compound & space group & case & theory & remark & result & lab value \\
\hline
beta-AlGaO$_{3}$ & C2/m & - & GGA-PBE & - & theoretical density 4.710 g/cm^3; avg. NN distance r$_{NN}$ 1.866 Å; unit cell dimension a 12.16 Å; lattice constant b 2.992 Å; c 5.785 Å; ∠(a, c) of the conventional cell 104.3 deg & - \\
Be$_{2}$SiGeAs$_{4}$ & I-4 & - & GGA-PBE & doubtful & static dielectric constant ε$_{0}$ 13.1 & - \\
ordered Mo$_{0.875}$W$_{0.125}$ & Im-3m & V$_{\mathrm{Mo}}$[0] (next to 8 Mo), 32 atoms/cell & rSCAN & - & N(E) within ~0.4 eV of E$_{F}$ 0.600 states/eV per atom & - \\
InGa$_{3}$P$_{2}$Sb$_{2}$ & Fmm2 & - & PBE+D3(BJ) & - & formation energy -0.16 eV/atom & - \\
ZrTi$_{2}$ (11-20) & P-6m2 & t$_{film}$ = 7.0 Å & LDA & - & calculated energy band gap 0.00 eV & - \\
CsI & Fm-3m & (001) surface, 11.7 Å film & GGA-PBE & - & surface formation energy 0.10 J m-2 & - \\
B20 FeSi (001) & - & t$_{film}$ = 8.9 Å & r²SCAN & doubtful & calculated energy band gap 0.00 eV & bulk FeSi (B20, P213): band gap 0.06 eV (approximate value) \\
ordered SnAs$_{0.5}$P$_{0.5}$ & P4/mmm & - & PET-OMAD-S (machine-learned potential) & - & G$_{VRH}$ 36.32 GPa; E$_{VRH}$ 93.70 GPa; SnP–SnAs mixing energy (Fm-3m endmembers as reference) 11.83 meV per atom; Hill-averaged Poisson ratio 0.290; longitudinal sound speed in the polycrystalline material 4.367 km s⁻¹; isotropic aggregate V$_{S}$ 2.375 km s⁻¹ & - \\
GaAl$_{2}$PAs$_{2}$ (11-20) & P3m1 & t$_{film}$ = 7.9 Å & GGA-PBEsol & - & surface formation energy 0.80 J m-2 & - \\
GaAs (110) & - & t$_{film}$ = 22.4 Å & rSCAN & - & calculated energy band gap 0.91 eV & bulk GaAs (F-43m): band gap 1.42 eV (300 K, bulk) \\
spherocobaltite (CoCO$_{3}$) & - & V$_{\mathrm{Co}}$[0], 30 atoms/cell & GGA-PBEsol & not the ground state & maximum local spin moment 2.657 μB & - \\
InAl2AsSb2 & Cm & (010) surface, 8.7 Å film & r²SCAN & - & surface formation energy 0.58 J m-2 & - \\
Hf$_{2}$TiVO$_{8}$ & Pm & neutral antisite vanadium on the Hf sublattice (site 2 of 2), 24 atoms/cell & GGA-PBE & - & mean outward displacement of first-shell atoms from the defect site -0.114 Å; greatest distance moved by any host atom 0.191 Å & - \\
ordered Sc$_{0.8}$In$_{0.2}$N & C2/m & - & HSE & - & calculated energy band gap 1.79 eV & - \\
monoclinic NbWTe₄ & Cm, no. 8 & iodine on the tellurium site (site 2 of 4), substituted fraction x = 1/24 & r2SCAN+rVV10 & doubtful: the average over energy may be far from the value at the Fermi level itself, and can even change the other way & N(E) within ~0.4 eV of E$_{F}$ 0.414 states/eV per atom & - \\
MoAsI & R3m & sheet, 3 layers & LDA & doubtful & work function Φ 5.42 eV & - \\
L10 FePd & P4/mmm & (110) surface, 15.3 Å film & MEAM (force field) & - & surface formation energy 2.06 J m-2 & - \\
MoN & P6$_{3}$/mmc & S$_{\mathrm{N}}$, 1 out of 16 & WC & - & N(E) within ~0.4 eV of E$_{F}$ 0.446 states/eV per atom & - \\
InGaP2 & Cm & - & GGA-PBEsol & - & calculated energy band gap 0.93 eV & InGaP2 (phase not stated): band gap 1.83 eV (p-type layer in tandem cell) \\
Ta2O5 & Cmmm & (010) surface, 19.7 Å film & HSE06@PBE & - & calculated minimum direct energy gap 3.885 eV & bulk Ta2O5 (Amm2): band gap 4.0 eV (powder, diffuse reflectance) \\
Ni$_{3}$Cu (100) & I4/mmm & t$_{film}$ = 5.3 Å & GGA-PBE & - & N(E) within ~0.2 eV of E$_{F}$ 1.545 states/eV per atom; degree of spin polarisation around E$_{F}$ -74.24 %; maximum local spin moment 0.709 μB & - \\
ordered Cs$_{0.75}$Rb$_{0.25}$Cl & Cmmm & Cs$_{\mathrm{Rb}}$[0], relative to the pure elements, supercell of 32 atoms & PBE+rVV10L & doubtful: it includes the strain energy of another functional's geometry & energy of formation -0.17 eV & - \\
Zr$_{2}$GeSi$_{3}$N$_{8}$ & Pm & - & PET-MAD-S 1.6 (machine-learned potential) & - & atomic volume 12.7 Å³ per atom & - \\
ordered Ge$_{0.7}$Si$_{0.3}$ & Cm & Sb$_{\mathrm{Ge}}$ (site 1 of 7), 1 out of 21 & LDA & - & energy of substitution 1.01 eV & - \\